- Mo2GaC MAX phase (space group P63/mmc): PBEsol (remark: without LO-TO splitting) highest optical phonon frequency at Γ 636 cm^-1
- β-ZrSi (space group Cmcm): HSE06 (remark: without LO-TO splitting) highest optical phonon frequency at Γ 403 cm^-1
- orthorhombic HgZnSTe (space group I212121): LDA (remark: without LO-TO splitting) highest optical phonon frequency at Γ 310 cm^-1
- trigonal Na3In3SeS5 (space group P31m), under an applied pressure of 0.5 GPa: r²SCAN (remark: without LO-TO splitting) highest optical phonon frequency at Γ 285 cm^-1
- hexagonal Sb2Te (space group P-3m1): rVV10 (remark: without LO-TO splitting) highest optical phonon frequency at Γ 162 cm^-1; vs measured: Sb2Te (P-3m1): highest zone-centre phonon 162 cm⁻¹ (film, Raman at room temperature)
- rhombohedral LaPtAuIn (space group R3m): SevenNet-l3i5 (machine-learned potential) (remark: without LO-TO splitting) highest optical phonon frequency at Γ 140 cm^-1
- cubic CaTiZnGa (space group F-43m): PBEsol (remark: without LO-TO splitting) highest optical phonon frequency at Γ 250 cm^-1
- Cu2Ga2S5 (space group P-3m1), on the lattice of Mn2Ga2S5: rVV10 (remark: without LO-TO splitting) highest optical phonon frequency at Γ 377 cm^-1